Computed values

Task: estimate the HSE06+D3(BJ) result for V2CrS6 (C2/m, No. 12).
Answer: net moment 0.5 μB per atom

Q: What does HLE16 give for cobalt(II) antimonate (10-11) (P-31m, No. 162) (t_film = 9.4 Å) (remark: not the ground state)?
A: The net moment is 0.3 μB per atom.

Q: What does DFT-HSE06 give for RuCo2Cu (100) (I-4m2, No. 119) (t_film = 7.0 Å)?
A: The net moment is 1.5 μB per atom.

Task: estimate the SOGGA result for a (001) film of Co5Ni2 (about 11 Å thick ({210} on the underlying cubic axes)).
Answer: net moment 1.4 μB per atom

Q: What does DFT (LDA) give for Np2Pt2In (100) (P4/mbm, No. 127) (t_film = 3.8 Å) (remark: not the ground state)?
A: The net moment is 1.7 μB per atom.

Task: estimate the DFT-r2SCAN result for Ni6Ag2CoCu3Sn4 (Cm, No. 8).
Answer: net moment 0.1 μB per atom

Q: What does DFT-r2SCAN give for ZrCoC (10-10) (P-62m, No. 189) (t_film = 20.6 Å)?
A: The net moment is 0.4 μB per atom.

Task: estimate the DFT-r2SCAN result for CoNi3 (11-20) (P-6m2, No. 187) (t_film = 4.9 Å).
Answer: net moment 1.1 μB per atom

Q: What does DFT-HSE06 give for a film, in (110) orientation, of Cs2LiFeCl6 (t ≈ 14 Å, outermost Cl atoms replaced with Br)?
A: The net moment is 0.5 μB per atom.

Q: What does DFT-PBEsol give for the (001) surface of Ba2NiN2 (I4/mmm) (12.6 Å film)?
A: The net moment is 0.4 μB per atom.

Q: What does rev-vdW-DF2 give for Mn2ClI5 (Amm2)?
A: The net moment is 1.0 μB per atom.

Task: estimate the DFT (LDA) result for L12 Ni3Fe (Pm-3m).
Answer: net moment 1.1 μB per atom
When it is measured, the saturation moment per atom is 1.183 μB (magnetic induction).

Task: estimate the TASK result for PuPd2Si2 (I4/mmm, No. 139) (remark: not the ground state).
Answer: net moment 1.1 μB per atom

Q: What does DFT-r2SCAN give for Mn3Ge (10-11) (P63/mmc, No. 194) (t_film = 6.0 Å)?
A: The net moment is 3.0 μB per atom.

Task: estimate the DFT-r2SCAN result for Cs2CuMnI5Cl (Fmm2, No. 42).
Answer: net moment 0.4 μB per atom

Q: What does DFT-PBEsol give for Sc2Mn2CSi2 (100) (I4/mmm, No. 139) (t_film = 5.7 Å)?
A: The net moment is 0.3 μB per atom.

Task: estimate the PBEsol+SOC result for TaV2N (001) (C2/m, No. 12) (t_film = 5.6 Å).
Answer: net moment 0.3 μB per atom

Task: estimate the PBEsol+SOC result for RbNiInCl6 (11-20) (P312, No. 149) (t_film = 6.3 Å).
Answer: net moment 0.2 μB per atom

Q: What does BEEF-vdW give for CoPdSi (100) (P4/nmm, No. 129) (t_film = 14.0 Å)?
A: The net moment is 0.1 μB per atom.

Q: What does DFT-PBEsol give for the (100) surface of TaCo3 (I4/mmm) (3.6 Å film)?
A: The net moment is 0.4 μB per atom.

Q: What does HISS give for Ta5Fe (110) (P4/mmm, No. 123) (t_film = 9.0 Å)?
A: The net moment is 0.1 μB per atom.

Q: What does DFT (LDA) give for Mn2Co3Al (010) (Cmmm, No. 65) (t_film = 11.9 Å)?
A: The net moment is 1.4 μB per atom.

Q: What does DFT-r2SCAN give for the (11-20) surface of Ru2IrCo (P-6m2) (4.0 Å film)?
A: The net moment is 1.1 μB per atom.

Q: What does HISS give for a 2D form of vanadium(IV) oxybromide (Immm, No. 71) (2-layer)?
A: The net moment is 0.2 μB per atom.